trigonal InAl2P2As (space group P3m1) by PBEsol+D3 → hole conductivity effective mass (directional harmonic mean) 0.247 mₑ
trigonal Ga2TeSe (space group P3m1), two-dimensional structure, 1-layer by PBE+D3(BJ) → hole conductivity effective mass (directional harmonic mean) 0.191 mₑ
rhombohedral BiSbSe2Te (space group R3m) by PBE+D3(BJ) → hole conductivity effective mass (directional harmonic mean) 0.123 mₑ
Zn4TeSeS2 (space group P-42m) by DFT (PBEsol) → hole conductivity effective mass (directional harmonic mean) 0.249 mₑ, Voigt–Reuss–Hill shear modulus 29.13 GPa, Young's modulus (Voigt–Reuss–Hill average) 76.19 GPa, highest phonon frequency at q = 0 for the cell used in the calculation 284.7 cm^-1, Zn4Te3Se–Zn4SeS3 mixing energy (P-43m endmembers as reference) 33.76 meV per atom, Poisson's ratio (Voigt–Reuss–Hill average) 0.308
orthorhombic Mg3AlBS6 (space group Pmn21) by DFT (PBE) (remark: doubtful) → hole conductivity effective mass (directional harmonic mean) 0.826 mₑ
MoSSe (space group P63mc), sheet, 1 layer by DFT (LDA) (remark: doubtful) → hole conductivity effective mass (directional harmonic mean) 0.643 mₑ
triclinic SnGeSi2O8 (space group P1) by DFT (r2SCAN) → hole conductivity effective mass (directional harmonic mean) 2.371 mₑ
MgZnGe2O6 (space group C2/c) by DFT (PBE) (remark: doubtful) → hole conductivity effective mass (directional harmonic mean) 2.622 mₑ
trigonal Hf3Se5S (space group P31m) by r²SCAN+D3(BJ) → hole conductivity effective mass (directional harmonic mean) 0.348 mₑ
monoclinic Hf3Zr2S10 (space group C2/m) by vdW-DF-C09 → hole conductivity effective mass (directional harmonic mean) 0.613 mₑ
BiSb3Se2Te4, two-dimensional structure by DFT (PBEsol) (remark: doubtful) → hole conductivity effective mass (directional harmonic mean) 0.836 mₑ
monoclinic SnSSe (space group P2/m), two-dimensional structure, 2-layer stack by PBE+D3(BJ) → hole conductivity effective mass (directional harmonic mean) 0.450 mₑ
rhombohedral WS2 by GLLB-SC → hole conductivity effective mass (directional harmonic mean) 0.694 mₑ; vs lab value: WS2 (single layer, P63/mmc): hole mass = 0.4 m_e (monolayer, film, 110 K, ARPES)
monoclinic LaYTaNbO8 (space group C2) by DFT (PBE) → hole conductivity effective mass (directional harmonic mean) 1.767 mₑ, LaYNb2O8–LaYTa2O8 mixing energy (C2 endmembers as reference) 0.995 meV per atom
monoclinic Sc2AlGaO6 (space group Cm) by DFT (PBEsol) (remark: doubtful) → hole conductivity effective mass (directional harmonic mean) 2.198 mₑ
monoclinic Bi2Sb2SeS3Te2 (space group Pm) by PBE+D3(BJ) (remark: doubtful) → hole conductivity effective mass (directional harmonic mean) 0.240 mₑ
tetragonal Hf2ZrSnO8 (space group I-42m) by DFT (PBEsol) → hole conductivity effective mass (directional harmonic mean) 1.456 mₑ, highest phonon frequency at q = 0 for the cell used in the calculation 698.8 cm^-1
triclinic Zn6Ga2AlBN8 (space group P1) by DFT (PBEsol) → hole conductivity effective mass (directional harmonic mean) 1.053 mₑ, Zn3GaAlN4–Zn3GaBN4 mixing energy (Cc endmembers as reference) -1.158 meV per atom
orthorhombic Pb4HfZrSn2O12 (space group Amm2) by r²SCAN+rVV10 → hole conductivity effective mass (directional harmonic mean) 0.699 mₑ
beta-quartz GeO2 (space group P6222) by DFT (PBEsol) (remark: doubtful) → hole conductivity effective mass (directional harmonic mean) 3.479 mₑ
monoclinic HfZrW2N4O4 (space group Cm) by DFT (PBEsol) (remark: doubtful: the differences between the cells may be largely numerical noise or rounding) → hole conductivity effective mass (directional harmonic mean) 1.736 mₑ
MoTe4Br (space group P-1), sheet, 2 layers by r²SCAN+rVV10 (remark: doubtful) → hole conductivity effective mass (directional harmonic mean) 0.907 mₑ
orthorhombic Pb2HfZrO6 (space group Imm2) by DFT (PBEsol) → hole conductivity effective mass (directional harmonic mean) 0.568 mₑ
In5P3Sb2 (space group I-4m2) by DFT (r2SCAN) (remark: doubtful: the gap is so narrow that the bands may be inverted) → hole conductivity effective mass (directional harmonic mean) 0.071 mₑ